Calculations on Ni-site Ta (14-fold site) in rhombohedral Ni4 Ti3 in R$\bar{3}$ (1 in 16) with HSE06 (remark: doubtful: it includes the strain energy of another functional's geometry) yield a substitution energy of 1.83 eV.
Calculations on Zn4STe3 in I-42m with PBEsol (remark: doubtful) yield a static relative permittivity of 11.1.
Calculations on a neutral Al-site vacancy (4-fold site) in orthorhombic Al1 Sr1 in Cmcm (32-atom cell, Al-rich) with HSE06 (remark: doubtful: it includes the strain energy of another functional's geometry) yield a formation energy E$_f$ of 1.09 eV.
Calculations on a neutral Se-site vacancy (site 5 of 6) in a sheet of S1 Se3 Sn1 Ti1 (36-atom cell) with LDA yield a mean density of states in a window of roughly ±0.4 eV centred on E$_F$ of 0.264 states/eV per atom.
Calculations on N substituting for C in TiTaAlC in P-6m2 (1 in 8) with HSE06 yield a substitution energy of -1.03 eV.
Calculations on the (11$\bar{2}$0) surface plane of trigonal Bi1 Ni1 Te1 in P3m1 (16.0 Å film) with HSE06 yield a mean density of states in a window of roughly ±0.2 eV centred on E$_F$ of 0.315 states/eV per atom.
With rigid-ion Morse (force field), we obtain for ZrSiO4 in I41/amd a c$_{44}$ of 101.9 GPa, a ν (Hill average) of 0.299, a v$_L$ (polycrystal) of 9.418 km/s, a shear sound speed (polycrystalline) of 5.045 km/s and a Θ$_D$ (elastic) of 756.1 K. Measurements on it find a C44 of 113.6 GPa (zircon, single crystal, set iii of three), a Poisson's ratio of 0.25 (zircon, 298 K), a longitudinal speed of sound of 8.935 km/s (zircon, single crystal, 298 K, Hill average from single-crystal elastic constants, ultrasonic pulse), a transverse speed of sound of 4.828 km/s (zircon, single crystal, 298 K, Hill average from single-crystal elastic constants, ultrasonic pulse) and a Debye temperature of 718 K (single crystal, from elastic constants, mean sound speed from measured single-crystal elastic constants).
Calculations on Co8Pt in I4/mmm with LDA yield a mean density of states in a window of roughly ±0.4 eV centred on E$_F$ of 1.215 states/eV per atom, a spin polarisation in the vicinity of the Fermi level of -53.89 % and a maximum site-projected spin moment of 1.671 μ_B.
Calculations on Pt-site Ni (4-fold site) in tetragonal Ag1 Pt3 Sn4 Sr2 in P$\bar{4}$m2 (1 in 12) with SOGGA11 yield a mean density of states in a window of roughly ±0.4 eV centred on E$_F$ of 0.461 states/eV per atom.
With r2SCAN+rVV10, we obtain for the (11$\bar{2}$0) surface plane of trigonal Co2 Cu4 Ni1 Pt1 in P3m1 (5.1 Å film) an E$_{vac}$ − E$_F$ of 4.64 eV.
With r²SCAN, we obtain for Ta4W3Mo4 in C2/m a lattice parameter along the a axis of 28.71 Å, a length of lattice vector b of 4.510 Å and a c of 2.798 Å.
Calculations on A-type lanthanum oxide with PBEsol+D3 yield a mean atomic volume of 15.8 Å³ per atom. Experimentally, La2O3 (Ia-3) has a volume of 18.62 Å³/atom (diffraction).
Calculations on CsCl-type RuSi in Pm-3m with HSE12 yield a mean density of states in a window of roughly ±0.4 eV centred on E$_F$ of 0.098 states/eV per atom.
Calculations on a neutral Al vacancy in SrAl2As2 in P63/mmc (40-atom cell, from the pure elements) with PBEsol (remark: doubtful) yield a formation energy E$_f$ of 2.53 eV.
With OFR2, we obtain for the neutral Ar interstitial in tetragonal Pd5 Si2 Y2 in P4/mmm (36-atom cell, from the pure elements) (remark: doubtful: it includes the strain energy of another functional's geometry) a formation energy E$_f$ of 7.19 eV.
Calculations on Cu substituting for Pt in LaIrPtGa2 in Cmme (1 in 6) with r²SCAN yield a substitution energy of 1.70 eV.
Calculations on a neutral Te vacancy (site 3 of 4) in Mo3VTe8 in P-6m2 (36-atom cell) with r2SCAN+rVV10 yield a mean outward relaxation of the nearest neighbours around the defect of 0.474 Å and a largest displacement of a host atom of 1.742 Å.
With r²SCAN, we obtain for orthorhombic Au1 Cu2 Pd2 in Cmcm a theoretical density of 12.68 g/cm³, a mean nearest-neighbor separation of 2.599 Å, a lattice parameter along the a axis of 4.034 Å, a length of lattice vector b of 17.20 Å, a c of 4.052 Å and a mean Au–neighbor distance (12 nearest neighbors) of 2.780 Å.
With PBEsol, we obtain for Sb-site Bi in trigonal As1 Hg1 Sb1 in P3m1 (1 in 9) (remark: doubtful) a mean density of states in a window of roughly ±0.4 eV centred on E$_F$ of 0.315 states/eV per atom.
Calculations on triclinic Hf3 Se4 in P$\bar{1}$ with TM yield a mean density of states in a window of roughly ±0.4 eV centred on E$_F$ of 0.509 states/eV per atom.
With AM05, we obtain for rhombohedral C5 Mo1 Ti2 Zr2 in R3m a mean density of states in a window of roughly ±0.4 eV centred on E$_F$ of 0.275 states/eV per atom.
With HSE06, we obtain for orthorhombic La4 Pd3 Pt1 in Pmm2 a mean density of states in a window of roughly ±0.4 eV centred on E$_F$ of 0.646 states/eV per atom.
Calculations on Fe substituting for V (site 2 of 2) in NbV4B6 in Cmmm (1 in 16) with MS-PBEl (remark: doubtful: it includes the strain energy of another functional's geometry) yield a substitution energy of 1.61 eV.
Calculations on the (100) surface of CrAs2 in C2/m (7.6 Å film) with PBEsol yield a mean nearest-neighbor separation of 2.443 Å, a film thickness (nucleus to nucleus) of 6.115 Å and a minimum atomic pair distance r$_{min}$ of 2.398 Å.
Calculations on the (001) surface of LaPd4Sn2 in P42/mnm (8.5 Å film) with r²SCAN yield a mean density of states in a window of roughly ±0.2 eV centred on E$_F$ of 0.660 states/eV per atom.
Calculations on a neutral K-site vacancy (site 1 of 2) in hexagonal dipotassium diselenide (KSe) in P$\bar{6}$2m (36-atom cell, K-rich) with r²SCAN yield a formation energy E$_f$ of 3.08 eV.
With r²SCAN, we obtain for Sn-site In (site 2 of 4) in orthorhombic Ge2 Sn1 in Pmm2 (1 in 8) a substitution energy of 0.00 eV.
Calculations on Ge-site Sb in orthorhombic C3 Ge1 Si4 in Amm2 (1 in 4) with r²SCAN yield a mean density of states in a window of roughly ±0.4 eV centred on E$_F$ of 0.088 states/eV per atom.
Calculations on P-site As in tetragonal Fe2 P4 Sr1 in I4/mmm (1 in 16) with r²SCAN yield a mean density of states in a window of roughly ±0.4 eV centred on E$_F$ of 0.528 states/eV per atom.
With r²SCAN, we obtain for tetragonal Cu1 Fe2 Ni3 in P4/mmm a mean density of states in a window of roughly ±0.4 eV centred on E$_F$ of 0.661 states/eV per atom, a spin polarisation in the vicinity of the Fermi level of -56.90 % and a maximum site-projected spin moment of 2.868 μ_B.
Calculations on In-site Sn in cubic Au1 In1 Mg1 in F$\bar{4}$3m (1 in 16) with r²SCAN (remark: doubtful) yield a mean density of states in a window of roughly ±0.4 eV centred on E$_F$ of 0.417 states/eV per atom.
With HSE06, we obtain for monoclinic Cu12 W2 Zn1 in C2/m (remark: doubtful: it includes the strain energy of another functional's geometry) a ΔE$_f$ of 0.18 eV atom⁻¹.